Li3Sb (space group Fm-3m), +1% uniaxial strain along [111]; GW (G₀W₀@PBE); computed direct gap E$_{g}$,dir: 3.033 eV; vs measured: Li3Sb (Fm-3m): smallest direct gap = 3.1 eV (film, optical)